At the r²SCAN level, Y6N5F (C2/m, no. 12) ((001) in-plane biaxial strain of +2%) shows a longest distance from N to its first shell of neighbours of 2.514 Å and a strain normal to the (001) plane of -1.078 %.
According to r²SCAN, double perovskite Sr2AlTaO6 (Fm-3m) (+1% uniaxial strain along [110]) has a density of 6.685 g/cm³, a mean distance to the nearest neighbour of 2.089 Å, a shortest distance from Sr to its first shell of neighbours of 2.752 Å, a longest distance from Sr to its first shell of neighbours of 2.784 Å and a mean transverse strain of -0.227 %.
According to PET-MAD-S 1.6 (machine-learned potential), W4TiTa (C2/m, no. 12) has a volume of 16.3 Å³/atom.
According to MACE-MPA-0 (machine-learned potential), Zr4N2O5 (I4cm) (remark: without LO-TO splitting) has a top optical phonon of 690 cm-1.
At the r²SCAN level, hexagonal cadmium telluride ((10-10) in-plane biaxial strain of +1.6%) shows a volume of 35.9 Å³/atom. As measured, unstrained CdTe (F-43m) has a volume of 34.01 Å³/atom (diffraction).
According to PBEsol+DMFT, Co7Ni2 (Immm, no. 71) ((100) in-plane biaxial strain of -1%) has a largest lasting moment of a d shell in the paramagnet of 0.813 μB, a largest instantaneous moment of a d shell of 1.617 μB and a mass enhancement of the quasiparticles of 2.108.
At the HSE06 level, K2Te5 (C2/m, no. 12) shows a density of 4.449 g/cm³, a mean distance to the nearest neighbour of 3.046 Å, a lattice constant a of 11.29 Å, a lattice constant b of 9.119 Å, a lattice constant c of 5.771 Å and a β of the conventional cell of 115.8 °.
According to SevenNet-0 (machine-learned potential), Pb3Cd3LaCe (P-4m2, no. 115) ((100) in-plane biaxial strain of +2.4%) has a volume of 28.5 Å³/atom.